Simulation summary

Compound & Space group & System & measured & Theory & Remark & Result \\
\hline
ordered MgSn$_{0.5}$Si$_{0.5}$N$_2$ & P2$_1$, no. 4 & - & - & r²SCAN & - & mean electronic relative permittivity 4.774; long-wavelength refractive index (mean over directions) 2.185 \\
eta2-AlCu (1 0 0) surface & - & 6.0-Å-thick slab & - & PBE & - & density of states within about 0.2 eV of the Fermi level 0.350 states/eV per atom \\
gold antimonide Au$_5$Sb & R32, no. 155 & P substitutional on Sb (PSb), 1 in every 4 substituted & - & PBEsol & - & lattice constant a 5.146 Å; lattice constant c 14.04 Å; mean distance from the doped site to its 12 nearest neighbours 2.936 Å; change in volume per atom -1.326 % \\
beta-LiAl (1 1 0) surface & - & 6.7-Å-thick slab & - & LDA & - & work function 4.21 eV \\
Au-Cu compound Au$_4$Cu & R$\bar{3}$m, no. 166 & (10$\bar{1}$1) facet, 5.0-Å-thick slab & Cu0.2Au0.8 (alloy): mean surface energy 1.14 J/m² (1123 K) & PBEsol & doubtful: it includes the strain energy of another functional's geometry & surface energy 1.49 J/m2 \\
AuLiGa & F-43m & (110) surface, 10.6 Å film & - & RPBE+D3 & doubtful: it includes the strain energy of another functional's geometry & surface energy 0.95 J/m2 \\
ordered Ga$_{0.4}$Al$_{0.6}$Sb (1 0 0) surface & C2, no. 5 & 9.7-Å-thick slab & - & PBEsol & - & ionization potential 4.62 eV \\
GaAlAsSb & R3m & (11-20) surface, 8.4 Å film & - & PBE & - & surface energy 0.50 J/m2 \\
W$_3$S$_4$Se$_2$ & Cm, no. 8 & two-dimensional structure, 2L & - & PBE+D3(BJ) & doubtful & ionization potential 4.62 eV \\
ordered Ta$_{0.5}$Nb$_{0.5}$As$_{0.5}$P$_{0.5}$ (0 1 0) surface & Imm2, no. 44 & 8.5-Å-thick slab & - & PBEsol & - & work function 4.68 eV \\
Si$_6$CGe$_5$ & Pmm2, no. 25 & Sb substitutional on Si (SbSi) (site 2 of 4), 1 in every 12 substituted & - & PBE & - & calculated gap between filled and empty levels 0.000 eV \\
ordered Sn$_{0.5}$Ge$_{0.5}$S & - & two-dimensional structure & - & PBE & - & mean distance to the nearest neighbour 2.473 Å; height between the outermost atoms 2.941 Å; lattice constant a 5.797 Å; lattice constant b 5.827 Å; mean distance from Ge to its 3 nearest neighbours 2.461 Å; mean distance from Sn to its 3 nearest neighbours 2.713 Å \\
C40 NbSi2 & P6222 & (0001) surface, 6.6 Å film & - & LDA & - & density of states within about 0.2 eV of the Fermi level 0.902 states/eV per atom \\
copper silver iodide CuAg$_3$I$_4$ & P$\bar{4}$3m, no. 215 & - & - & PBE0 & doubtful: it includes the strain energy of another functional's geometry & energy of mixing from CuI and AgI in the F-43m structure 5.063 meV/atom \\
KBBF (KBe$_2$BO$_3$F$_2$) & - & neutral missing K atom (VK), 36-atom supercell & - & r²SCAN & - & net spin moment of the cell 1 μB; largest spin moment on one atom 0.090 μB \\
L10 NiPt & P4/mmm, no. 123 & - & Ni0.5Pt0.5 (alloy, Fm-3m): saturation moment per atom 0.22 μB (average moment per atom) & PW91 & - & magnetic moment 0.54 μB/atom \\
indium gallium aluminum nitride In$_3$GaAl$_2$N$_6$ & Cm, no. 8 & - & - & AM05 & - & volume 13.2 Å³/atom \\
GeSi$_2$N$_4$ (0 1 0) surface & P2$_1$/m, no. 11 & 6.0-Å-thick slab & - & PBEsol & - & calculated band gap 1.67 eV \\
lithium lanthanum tin phosphide LiLaSnP$_2$ & Pmmm, no. 47 & - & - & WC & - & density of states within about 0.4 eV of the Fermi level 0.309 states/eV per atom \\
Cd2Zn3Se2Te3 & R3m & - & - & Stillinger-Weber (force field) & - & elastic constant C44 24.43 GPa \\
TlScS$_{2}$ & No. 194 & Hg-on-Sc substitution, (0001)-oriented, in-plane biaxial strain of +1%, 1 of 8 sites doped & - & PBEsol & - & lattice constant a 3.766 Å; lattice constant c 14.56 Å; mean distance from the doped site to its 6 nearest neighbours 2.695 Å; change in volume per atom -0.573 % \\
ordered Hf$_{0.125}$Zr$_{0.875}$N & C2/m, no. 12 & Bi substitutional on Zr (BiZr) (site 2 of 4), 1 in every 14 substituted & - & MACE-MPA-0 (machine-learned potential) & - & substitution energy 7.19 eV \\
HfTiGe2Si2 & F222 & - & - & PET-OMAD-S (machine-learned potential) & - & volume 15.7 Å³/atom \\
lithium chloride LiCl & - & (10$\bar{1}$0)-oriented slab, ~14 Å thick & - & PBE & - & calculated band gap 5.79 eV \\